First-principles data

PBE predicts that Sc2AlN3 (C2/m, monoclinic) has a lattice constant a of 16.10 Å, a lattice parameter b of 3.101 Å, a lattice parameter c of 5.407 Å and a conventional unit-cell parameter β of 109.2 °.

PBEsol predicts that K(Ba) (12-fold site) in Ba3SrNb2O9 (P-3m1, trigonal) (1 out of 6) has a lattice constant a of 5.954 Å, a lattice parameter c of 7.533 Å, an avg. dopant–NN distance (12 neighbors) of 2.968 Å and a volumetric strain based on volume per atom of -0.624 %.

PBE gives CoCu2 (I4/mmm, tetragonal) a lattice constant a of 2.497 Å, a lattice parameter c of 11.25 Å, a D_calc of 8.810 g/cm3, an average nearest-neighbor distance ⟨d_NN⟩ of 2.497 Å and a shortest interatomic distance d_min of 2.497 Å.

r2SCAN gives LaSO (Cmce, orthorhombic) a lattice constant a of 13.25 Å, a lattice parameter b of 5.944 Å, a lattice parameter c of 5.939 Å, a D_calc of 5.309 g/cm3, an average nearest-neighbor distance ⟨d_NN⟩ of 2.289 Å and a shortest interatomic distance d_min of 2.093 Å. When LaSO (Cmce) is measured, a = 13.215, b = 5.943, c = 5.938 Å (diffraction, on the paper's own axes).

PBE gives Fe substituting for Sn in rutile SnO2 (P42/mnm) (1 in 8) a lattice constant a of 4.781 Å, a lattice parameter c of 3.194 Å, an avg. dopant–NN distance (6 neighbors) of 1.949 Å and a volumetric strain based on volume per atom of -2.923 %.

r2SCAN gives Si(Ga) in GaBP2 (P-4m2, tetragonal) (25% Si substitution) a lattice constant a of 3.468 Å, a lattice parameter c of 5.114 Å, an avg. dopant–NN distance (4 neighbors) of 2.260 Å and a volumetric strain based on volume per atom of -1.692 %.

PBEsol predicts that CrB4 (Immm, orthorhombic) has a lattice constant a of 2.829 Å, a lattice parameter b of 4.709 Å and a lattice parameter c of 5.464 Å. Experiment gives it a = 2.866, b = 4.744, c = 5.477 Å (diffraction, on the paper's own axes).

PBE+D3(BJ) gives 2H-WSSe (P63mc) a lattice constant a of 3.214 Å, a lattice parameter c of 12.42 Å, a D_calc of 8.814 g/cm3, an average nearest-neighbor distance ⟨d_NN⟩ of 2.451 Å and an average layer-to-layer distance of 6.211 Å.

r2SCAN gives Cu(Au) in B2 MgAu (1 out of 16) a lattice constant a of 3.258 Å, an avg. dopant–NN distance (8 neighbors) of 2.807 Å and a volumetric strain based on volume per atom of -0.734 %.

PBE+D3(BJ) predicts that As(S) in TaWS2Se2 (P-6m2, hexagonal) (25% As substitution) has a lattice constant a of 3.251 Å, a lattice parameter c of 12.65 Å, an avg. dopant–NN distance (3 neighbors) of 2.789 Å and a volumetric strain based on volume per atom of 0.132 %.

PBE+D3(BJ) predicts that Pt2SSe3 (P3m1, trigonal) has a lattice constant a of 3.724 Å and a lattice parameter c of 9.545 Å.

PBE+D3(BJ) predicts that Bi(S) (site 2 of 3) in WMoS3Se (P3m1, trigonal) (3.7% Bi substitution) has a lattice constant a of 3.188 Å, a lattice parameter c of 12.44 Å, an avg. dopant–NN distance (3 neighbors) of 2.829 Å and a volumetric strain based on volume per atom of 1.809 %.

PBE gives Sb substituting for Ge (site 3 of 3) in SnSi5Ge6 (P31m) (1 in 18) a lattice constant a of 7.008 Å, a lattice parameter c of 6.603 Å, an avg. dopant–NN distance (4 neighbors) of 2.688 Å and a volumetric strain based on volume per atom of 1.624 %.

PBE gives In substituting for Si (site 2 of 4) in SiGe (P3m1) (1 in 16) a lattice constant a of 3.969 Å, a lattice parameter c of 13.08 Å, an avg. dopant–NN distance (4 neighbors) of 2.569 Å and a volumetric strain based on volume per atom of 1.976 %.

PBEsol predicts that Pt(Fe) (next to 4 Co, 6 Fe and 4 Ni) in Fe3Co2Ni (P4/mmm, tetragonal) (8.33% Pt substitution) has a lattice constant a of 2.827 Å, a lattice parameter c of 8.373 Å, an avg. dopant–NN distance (14 neighbors) of 2.660 Å and a volumetric strain based on volume per atom of 1.617 %.

r2SCAN predicts that Si(As) (site 3 of 3) in In3Ga2P2As3 (R3m, rhombohedral) (16.7% Si substitution) has a lattice constant a of 4.109 Å, a lattice parameter c of 51.27 Å and an avg. dopant–NN distance (4 neighbors) of 2.527 Å.